Calculated properties

Na₃AuTe₂ (I4₁32) (under uniaxial strain of +2.4% in the [111] direction) was studied in DFT-HSE06, where its volume per atom equals 31.3 Å3/atom.

C₇H₄BrNS (P2₁) was studied in PET-OMat-S+D3(BJ) (machine-learned potential), where its volume per atom equals 12.5 Å3/atom.

SrPtSn (P213) was studied in SG4, where its volume per atom equals 27.9 Å3/atom. Measurements on SrPtSn (Pnma) find a volume of 23.97 Å³/atom (diffraction).

Within PET-OMat-S (machine-learned potential), CaYSe₂ (R3̄m) is found to have a volume per atom of 25.0 Å3/atom.